Calculated properties

[r²SCAN+U] Cu₃LuO₄ (Pm3̄n): volume = 10.8 Å³ per atom
[r²SCAN+rVV10] kravtsovite (Ag₂PdS): volume = 17.0 Å³ per atom
[r2SCAN meta-GGA] NbP (niobium phosphide) (P6̄m2): volume = 16.0 Å³ per atom
[r²SCAN+rVV10] cinnabar-type HgSe (P3221): volume = 26.1 Å³ per atom; vs experimental value: HgSe (F-43m): volume 28.07 Å³/atom (diffraction)
[r2SCAN meta-GGA] CoMn₃Sc₂ (C2/m): volume = 15.5 Å³ per atom
[r2SCAN meta-GGA] fcc copper: volume = 11.4 Å³ per atom; vs experimental value: volume 11.81 Å³/atom (diffraction)
[r2SCAN meta-GGA] Sr₅GeP₂ (Pna2₁): volume = 31.7 Å³ per atom
[r²SCAN+rVV10] ZrPrCl₇ (P1̄): volume = 30.2 Å³ per atom
[r²SCAN+rVV10] Sn₂SiTe₆ (P1̄): volume = 32.0 Å³ per atom
[r2SCAN meta-GGA] Ag2HfSiO5 (Fmmm): volume = 12.7 Å³ per atom
[r2SCAN meta-GGA] FeLaSiH (Pnma): volume = 17.0 Å³ per atom
[r2SCAN meta-GGA] BiSn₂InCs₄ (C2/c): volume = 47.8 Å³ per atom